{"formula": "HgO", "sg": "P3221", "case": "+0.8% uniaxial strain along [0001]", "xc": "rVV10", "remark": "doubtful: two programs disagree under rVV10", "calculated E_gap [eV]": 1.10, "measured": "unstrained HgO (Pnma): band gap 2.2 eV (at an unstated temperature)"}
{"formula": "Pb3Sn2S3Se2", "sg": "R3m, rhombohedral", "case": "at a pressure of 1 GPa", "xc": "r2SCAN", "calculated E_gap [eV]": 0.15}
{"formula": "Ta2CuAl3", "sg": "R-3m, rhombohedral", "xc": "MACE-MPA-0 (machine-learned potential)", "Voigt–Reuss–Hill shear modulus [GPa]": 101.8, "isotropic Young's modulus in the Voigt–Reuss–Hill (VRH) scheme [GPa]": 256.9, "c11 [GPa]": 319.3, "c12 [GPa]": 113.2, "c13 [GPa]": 105.0, "c33 [GPa]": 329.7}
{"formula": "Sr2CaZn", "sg": "P4mm, tetragonal", "xc": "SevenNet-0 (machine-learned potential)", "V/N [Å^3/atom]": 39.1}
{"formula": "Ge5SSeTe3", "sg": "Cm, monoclinic", "case": "ε_biax = +1% in the (001) plane", "xc": "PBEsol", "V/N [Å^3/atom]": 24.3}
{"formula": "Hf4PdAg", "sg": "Cmmm", "xc": "PBEsol", "DOS within ~0.2 eV of EF [states/eV per atom]": 0.513}
{"formula": "BeMgCd2Te3Se", "sg": "Cm, monoclinic", "xc": "PBEsol", "polycrystalline P-wave velocity [km/s]": 3.670, "vt (polycrystal) [km/s]": 1.849, "ΘD (elastic) [K]": 201.2}
{"formula": "SrPdPt2O6", "sg": "Cmmm, orthorhombic", "xc": "HSE06", "calculated E_gap [eV]": 1.63}
{"formula": "Zr2AuZn", "sg": "Pmm2", "xc": "PBEsol", "electron-phonon resistivity at 300 K [uOhm cm]": 47.8}
{"formula": "Sc8Zr2ZnHg", "sg": "I4/mmm, tetragonal", "case": "uniaxially strained by -2% along [110]", "xc": "PBEsol", "V/N [Å^3/atom]": 21.8}
{"formula": "Hf2GeS4Se2", "sg": "Cm, monoclinic", "case": "-1.5% uniaxial deformation along [010], cell otherwise fixed", "xc": "LDA", "elastic strain energy [meV atom⁻¹]": 2.194, "σ_uniaxial (tensile > 0) [GPa]": -1.948}
{"formula": "Sn5PbSiO8", "sg": "Imm2, orthorhombic", "xc": "r2SCAN", "remark": "doubtful: the cell and its end members may not have kept one structure", "mixing enthalpy with respect to F-43m Sn6SiO8 and F-43m Pb6SiO8 [meV atom⁻¹]": -10.07}
{"formula": "Zr5Co", "sg": "P4/mmm", "case": "on the lattice of Ti5Co", "xc": "r2SCAN", "DOS within ~0.2 eV of EF [states/eV per atom]": 0.825}
{"formula": "MoNb3C2N2", "sg": "P3m1, trigonal", "xc": "PBEsol", "remark": "without LO-TO splitting", "highest-frequency Γ mode without LO–TO splitting [cm⁻¹]": 716}
{"formula": "TiAuIn2", "sg": "P4/mmm", "case": "-3.6% uniaxial strain along [001]", "xc": "optB88-vdW", "remark": "without LO-TO splitting", "highest-frequency Γ mode without LO–TO splitting [cm⁻¹]": 210}
{"formula": "BaPtNiAs2", "sg": "I-4m2, tetragonal", "xc": "PBEsol", "min. optical phonon freq. at Γ (imag. as negative) [cm⁻¹]": -51.04}